DFT results

PBE+D3 run on Cu6SnSb (Pmm2), +1.5% uniaxial strain along [001] finished: density of states within about 0.2 eV of the Fermi level = 0.211 states/eV per atom, uniaxial stress, positive in tension = 1.281 GPa
PW91 run on AuIn2 (R3m), +1.5% uniaxial strain along [0001] finished: density of states within about 0.2 eV of the Fermi level = 0.438 states/eV per atom, mean Fermi velocity = 10.49 10⁵ m/s
r2SCAN meta-GGA run on Ru₂AlKO₆ (Imm2), +0.5% biaxial strain in the (001) plane (remark: doubtful: the average over energy may be far from the value at the Fermi level itself, and can even change the other way) finished: density of states within about 0.2 eV of the Fermi level = 0.580 states/eV per atom
WC run on IrCoGeSi (Pmm2) finished: density of states within about 0.2 eV of the Fermi level = 0.499 states/eV per atom, mean Fermi velocity = 3.591 10⁵ m/s, largest spin moment on one atom = 0.578 μB
GGA-PBE run on Al₃Ni₃Zr₂Hf (Amm2), +4.5% biaxial strain in the (001) plane finished: density of states within about 0.2 eV of the Fermi level = 0.585 states/eV per atom, energy relative to the unstrained cell = 39.49 meV/atom, mean in-plane stress, positive in tension = 8.471 GPa
rev-vdW-DF2 run on Al₆WNb (P4/mmm) finished: density of states within about 0.2 eV of the Fermi level = 0.441 states/eV per atom
SCAN run on fluorite-type Al2Cu (Fm-3m), +1% biaxial strain in the (111) plane finished: density of states within about 0.2 eV of the Fermi level = 0.270 states/eV per atom, mean Fermi velocity = 11.84 10⁵ m/s
DFT-LDA run on Al₃CuHf₂ (Cm), -3% biaxial strain in the (001) plane finished: density of states within about 0.2 eV of the Fermi level = 0.405 states/eV per atom
GGA-PBEsol run on D022 Al₃Ti, +3% biaxial strain in the (001) plane, other dimensions held finished: density of states within about 0.2 eV of the Fermi level = 0.514 states/eV per atom, mean Fermi velocity = 4.109 10⁵ m/s, mean in-plane stress, positive in tension = 7.566 GPa
vdW-DF-cx run on NiFeMn (Imm2), +2.4% biaxial strain in the (001) plane (remark: doubtful: the average over energy may be far from the value at the Fermi level itself, and can even change the other way) finished: density of states within about 0.2 eV of the Fermi level = 1.483 states/eV per atom
GGA-PBE run on AlCuTi₂ (Cmmm), +1.2% uniaxial strain along [100] finished: density of states within about 0.2 eV of the Fermi level = 1.071 states/eV per atom, mean Fermi velocity = 2.905 10⁵ m/s, energy relative to the unstrained cell = 0.656 meV/atom, uniaxial stress, positive in tension = 1.014 GPa
AM05 run on alpha-Zr, +1% uniaxial strain along [11-20] finished: density of states within about 0.2 eV of the Fermi level = 1.042 states/eV per atom, mean Fermi velocity = 3.221 10⁵ m/s
GGA-PBEsol run on TiWS₃Se (P3m1), at 6 GPa finished: density of states within about 0.2 eV of the Fermi level = 0.288 states/eV per atom
vdW-DF-C09 run on NiCo₂Pd (Pmm2) finished: density of states within about 0.2 eV of the Fermi level = 1.005 states/eV per atom, mean Fermi velocity = 2.795 10⁵ m/s, spin polarisation near the Fermi level = -71.77 %, largest spin moment on one atom = 1.765 μB
DFT-LDA run on InAgO₂ (R3̄m) (remark: doubtful) finished: density of states within about 0.2 eV of the Fermi level = 0.091 states/eV per atom
optB88-vdW run on SiSn (Pm3̄m) finished: density of states within about 0.2 eV of the Fermi level = 0.565 states/eV per atom, mean Fermi velocity = 13.19 10⁵ m/s
rev-vdW-DF2 run on WTiN₂ (P6̄m2), +2% biaxial strain in the (0001) plane (remark: doubtful: the average over energy may be far from the value at the Fermi level itself, and can even change the other way) finished: density of states within about 0.2 eV of the Fermi level = 0.493 states/eV per atom
GGA-PBE run on CsCl-type NiTi, at 9 GPa finished: density of states within about 0.2 eV of the Fermi level = 1.352 states/eV per atom, mean Fermi velocity = 3.497 10⁵ m/s
GGA-PBEsol run on NiMnCoFe (Pmmm), on the lattice of FeCoPtNi (remark: doubtful) finished: density of states within about 0.2 eV of the Fermi level = 1.605 states/eV per atom, spin polarisation near the Fermi level = -19.08 %
r2SCAN+rVV10 run on beta-FeSe (P4/nmm) (remark: doubtful) finished: density of states within about 0.2 eV of the Fermi level = 0.663 states/eV per atom, mean Fermi velocity = 2.712 10⁵ m/s, Poisson's ratio (Hill average) = 0.251
PW91 run on GaAs (Fm3̄m), on the lattice of InAs finished: density of states within about 0.2 eV of the Fermi level = 0.683 states/eV per atom, mean Fermi velocity = 8.482 10⁵ m/s
GGA-PBE run on CaTl2Si2 (P4mm), +1% biaxial strain in the (110) plane, other dimensions held (remark: doubtful) finished: density of states within about 0.2 eV of the Fermi level = 0.281 states/eV per atom
GGA-PBE run on InGa3N2As2 (Pm), at 4 GPa finished: density of states within about 0.2 eV of the Fermi level = 0.119 states/eV per atom
GGA-PBEsol run on Li (Fm-3m) finished: density of states within about 0.2 eV of the Fermi level = 0.497 states/eV per atom, mean Fermi velocity = 7.951 10⁵ m/s, Drude plasma energy (mean over directions) = 6.648 eV, resistivity times mean free path, ρλ (mean over directions) = 9.369 10⁻¹⁶ Ω m², energy relative to the bcc structure = -6.25 meV/atom [measured: Li (Im-3m): plasma energy = 6.4 eV (Drude fit to optical data)]